First-principles data

- SnGeSi2O8 (space group Pmmm), +3% biaxial strain in the (001) plane: DFT-PBEsol a 2.956 Å, b-axis lattice constant 6.418 Å, c-axis length 6.247 Å, volumetric mass density 5.263 g cm⁻³, ⟨dNN⟩ 1.871 Å, smallest first-neighbour distance of silicon 1.800 Å
- NaLaTi2O6 (space group P4/mmm): DFT-r2SCAN (remark: doubtful) directional harmonic mean hole mass ⟨1/mh*⟩⁻¹ 1.447 m0
- rocksalt sodium bromide (space group Fm-3m): DFT-PBEsol volume per atom 26.1 A^3/atom; vs expt.: volume 26.65 Å³/atom (305 K, diffraction)
- B3 aluminum arsenide, +1.5% biaxial strain in the (001) plane: GW (G0W0@PBE) calculated E_gap 1.88 eV; vs expt.: unstrained AlAs (F-43m): band gap 2.16 eV
- Ga3N2As (space group I-4m2), -4.5% biaxial strain in the (100) plane, other dimensions held: SCAN electronic density of states near the Fermi level (within about 0.2 eV) 0.068 states/eV per atom
- WMoO6 (space group P21/m), -1% biaxial strain in the (001) plane: DFT-PBEsol E(ε) − E(0) 2.271 meV/atom, mean in-plane stress (negative in compression) -2.372 GPa
- trigonal Se (space group P3121): SevenNet-l3i5 (machine-learned potential) (remark: doubtful: it relaxed to a cell whose proportions differ from the given one's by over 8%) isotropic shear modulus μ (Hill approximation) 1.88 GPa, modulus of elasticity (Hill average) 4.87 GPa, elastic stiffness constant C11 2.56 GPa, elastic stiffness constant C12 1.29 GPa, elastic stiffness constant C13 3.27 GPa, elastic stiffness constant C33 33.21 GPa; vs expt.: shear modulus 9.2 GPa (hexagonal, 300 K, Voigt-Reuss-Hill average of measured single-crystal constants), Young's modulus 23.4 GPa (hexagonal, isotropic average of single-crystal elastic constants, ultrasonics), C11 18.7 GPa (hexagonal, single crystal, 300 K), C12 7.1 GPa (hexagonal, single crystal, 300 K), C13 25.2 GPa (trigonal, single crystal, 298 K), C33 83.6 GPa (at room temperature, on a single crystal)
- InGaSSe (space group P-6m2): optB88-vdW calculated minimum direct band gap 0.559 eV
- Pt3PdGe2Si2 (space group Pm), +0.8% uniaxial strain along [001]: DFT-r2SCAN electronic density of states near the Fermi level (within about 0.2 eV) 0.240 states/eV per atom, E(ε) − E(0) 0.463 meV/atom, stress along the uniaxial loading direction (positive for tension) 1.301 GPa
- CoFe (space group P21/m): MEAM (force field) volume per atom 11.4 A^3/atom; vs expt.: CoFe (Pm-3m): volume 11.66 Å³/atom (diffraction)
- Ti2Si3C5 (space group R3m), -2.4% biaxial strain in the (0001) plane: DFT-PBEsol directional harmonic mean hole mass ⟨1/mh*⟩⁻¹ 0.761 m0, E(ε) − E(0) 18.52 meV/atom, mean in-plane stress (negative in compression) -11.27 GPa
- CdTiSb2 (space group R3m): SevenNet-0 (machine-learned potential) (remark: doubtful: it relaxed to a cell whose proportions differ from the given one's by over 8%) volume per atom 26.1 A^3/atom
- ScInN2 (space group Pmmm): PET-MAD-S 1.6 (machine-learned potential) aggregate shear-wave velocity VS 4.342 km/s, θD^el 627.9 K
- Ta (space group Im-3m): DFT (LDA) volume per atom 17.2 A^3/atom; vs expt.: volume 18.01 Å³/atom (diffraction)
- hafnium germanate (HfGeO4) (space group P-4m2): GW (G0W0@LDA) calculated minimum direct band gap 2.141 eV
- In6Sn (space group C2/m), +1.5% biaxial strain in the (001) plane: DFT-PBE calculated E_gap 0.00 eV
- CrCl3, sheet, +1% biaxial strain in its plane: DFT-PBEsol magnetic moment per atom 0.75 μ_B/atom
- ZrTaNb2N4 (space group R-3m), at 8 GPa: PBE+rVV10L electronic density of states near the Fermi level (within about 0.2 eV) 0.380 states/eV per atom
- Cu5FBr4 (space group I4/mmm), at 3 GPa: DFT-r2SCAN volume per atom 17.8 A^3/atom
- Cs2Pb2Cl5Br (space group Cmmm), +4.5% shear strain between [010] and [100]: PET-OMat-S (machine-learned potential) E(ε) − E(0) 0.846 meV/atom, σ_shear 0.172 GPa
- Fe3Co2Pt (space group P4/mmm), -2.25% biaxial strain in the (001) plane: DFT-PBE electronic density of states near the Fermi level (within about 0.4 eV) 1.054 states/eV per atom, spin polarization around the Fermi energy -42.09 %, largest local magnetic moment (spin contribution) 2.709 μB
- Pt2Mo-type VNi2, at 4.5 GPa: DFT-PBE volume per atom 11.2 A^3/atom; vs expt.: VNi2 (Immm) at ambient pressure: volume 11.57 Å³/atom (diffraction)
- AlBN2 (space group P3m1), -4.5% biaxial strain in the (0001) plane: DFT-r2SCAN calculated minimum direct band gap 5.622 eV
- Al2InGaS6 (space group P-6m2): DFT-PBE (remark: doubtful: the gap is so narrow that the bands may be inverted) directional harmonic mean hole mass ⟨1/mh*⟩⁻¹ 0.088 m0
- TiCuAl2 (space group R3m): EAM (force field) lowest ω_opt(Γ) (< 0 if imaginary) 85.61 cm^-1
- SnGe6Pb (space group P3m1), +2.25% biaxial strain in the (0001) plane: DFT-r2SCAN (remark: doubtful) E(ε) − E(0) 10.47 meV/atom
- Zr2MoRh3 (space group R-3m): PET-OMat-S (machine-learned potential) (remark: without LO-TO splitting) ω_max(Γ) 304 cm^-1
- Cu2ZrP2 (space group P-3m1), -2.4% uniaxial strain along [0001]: PET-OMAD-S (machine-learned potential) volume per atom 14.9 A^3/atom
- Sn3Ge3N8 (space group R3): PBE+D3 (remark: doubtful: it includes the strain energy of another functional's geometry) heat of formation 0.23 eV atom⁻¹
- BaSnHf2O6 (space group P4/mmm): HSE06@PBE calculated minimum direct band gap 4.270 eV
- cubic diamond (carbon), +3% biaxial strain in the (110) plane: GFN1-xTB (tight binding) volume per atom 5.9 A^3/atom; vs expt.: unstrained C (Fd-3m): volume 5.67 Å³/atom (293 K, diffraction)
- alpha-Ta5Si3 (space group I4/mcm): DFT-PBE volume per atom 16.0 A^3/atom; vs expt.: volume 15.76 Å³/atom (diffraction)